First-principles data

With PBE, we obtain for cubic perovskite O3PbSn (Pm-3m) (optimization started from an orthorhombic Pmmm cell) a mean atomic volume of 14 Å3/atom. In the lab, O3PbSn (Fd-3m) shows a volume of 15.39 Å³/atom (diffraction).
With PET-MAD-S 1.6 (machine-learned potential), we obtain for AlIn3P4 (Amm2) a mean atomic volume of 24 Å3/atom.
With r2SCAN, we obtain for La3AgSnS7 (P63) a mean atomic volume of 24 Å3/atom.
With SevenNet-0 (machine-learned potential), we obtain for MnFeNi6 (P4/mmm) a mean atomic volume of 11 Å3/atom.
Calculations on KNbO3 (P4mm) with PBEsol+D3(BJ) yield a mean atomic volume of 13 Å3/atom. Experimentally, it has a volume of 12.98 Å³/atom (diffraction).
With PBEsol, we obtain for rhombohedral GaLaO3 (+1.5% (0001) biaxial strain) a mean atomic volume of 12 Å3/atom. In the lab, unstrained GaLaO3 (R-3c) shows a volume of 11.91 Å³/atom (diffraction).
With LDA, we obtain for C4NbTa3 (C2/m) a mean atomic volume of 11 Å3/atom.
Calculations on As3Ga4P (R3m) (-0.5% (0001) biaxial strain) with PBE yield a mean atomic volume of 23 Å3/atom.
Calculations on trigonal Te (+2.4% (0001) biaxial strain) with PET-OMAD-S+D3(BJ) (machine-learned potential) (remark: doubtful: it relaxed to a cell whose proportions differ from the given one's by over 8%) yield a mean atomic volume of 30 Å3/atom. In the lab, unstrained Te (P3121) shows a volume of 34.00 Å³/atom (diffraction).
With r2SCAN, we obtain for C4NbTa2Ti (C2/m) (+1% [100] uniaxial strain) a mean atomic volume of 11 Å3/atom.
With PET-OMat-S (machine-learned potential), we obtain for Mg4O7Te (F-43m) (-1.2% (001) biaxial strain) a mean atomic volume of 13 Å3/atom.
Calculations on AsFeMn (P-62m) (+1.5% (10-10) biaxial strain) with PBE yield a mean atomic volume of 13 Å3/atom. When unstrained AsFeMn (P-62m) is measured, the volume is 13.38 Å³/atom (diffraction).
With PET-MAD-S 1.6 (machine-learned potential), we obtain for α-Br3CsPb a mean atomic volume of 42 Å3/atom. As measured, it has a volume of 40.45 Å³/atom (diffraction).
With PBE+D3(BJ), we obtain for SSeTi (P3m1) a mean atomic volume of 19 Å3/atom.
Calculations on AuCuI2 (R3m) (at 1.5 GPa) with SevenNet-0 (machine-learned potential) yield a mean atomic volume of 30 Å3/atom.
Calculations on Al2B2N3P (Amm2) with PBEsol yield a mean atomic volume of 10 Å3/atom.
With WC, we obtain for SiSn (Fm-3m) a mean atomic volume of 22 Å3/atom.
Calculations on AlInO3 (R32) with SevenNet-l3i5+D3(BJ) (machine-learned potential) yield a mean atomic volume of 11 Å3/atom.
Calculations on LaRhSi3 (I4mm) with rev-vdW-DF2 yield a mean atomic volume of 18 Å3/atom.
With MACE-MPA-0 (machine-learned potential), we obtain for Cs2MnSnTe4 (Fddd) a mean atomic volume of 45 Å3/atom. Experimentally, Cs2MnSnTe4 (Fddd) has a volume of 41.67 Å³/atom (diffraction).
Calculations on ZrWN2 (P-3m1) with PET-OMat-S (machine-learned potential) yield a mean atomic volume of 11 Å3/atom.
Calculations on AlB2GaN4 (R3m) with PET-OMAD-S (machine-learned potential) yield a mean atomic volume of 8 Å3/atom.
Calculations on rock-salt GeSe (Fm-3m) (at 6 GPa) with PBEsol yield a mean atomic volume of 20 Å3/atom. Measurements on GeSe (Pnma) at ambient pressure find a volume of 22.57 Å³/atom (diffraction).
Calculations on HfSi4Ti3 (P21/m) (-2.25% [100] uniaxial strain) with PBE yield a mean atomic volume of 15 Å3/atom.
With CHGNet 0.3.0 (machine-learned potential), we obtain for wurtzite AlSb a mean atomic volume of 30 Å3/atom. When AlSb (F-43m) is measured, the volume is 28.86 Å³/atom (diffraction).
Calculations on Re4S3Te5 (P3m1) with rVV10 yield a mean atomic volume of 23 Å3/atom.
With PBE, we obtain for AsGa2P (Pm) (Pm ordering, 44% unlike pairs) a mean atomic volume of 23 Å3/atom.
With PET-OMat-S (machine-learned potential), we obtain for Ga2GeTe4 (I-4m2) a mean atomic volume of 29 Å3/atom.
Calculations on Ge5Se6Sn (Pm) (+1% (001) biaxial strain) with PBEsol yield a mean atomic volume of 23 Å3/atom.
Calculations on Al5Ga (C2/m) with SevenNet-0 (machine-learned potential) yield a mean atomic volume of 17 Å3/atom.
With PBEsol, we obtain for Pb2STe (R-3m) a mean atomic volume of 29 Å3/atom.
With PET-MAD-S 1.6 (machine-learned potential), we obtain for Al2AsP (P3m1) (-1% [0001] uniaxial strain) a mean atomic volume of 22 Å3/atom.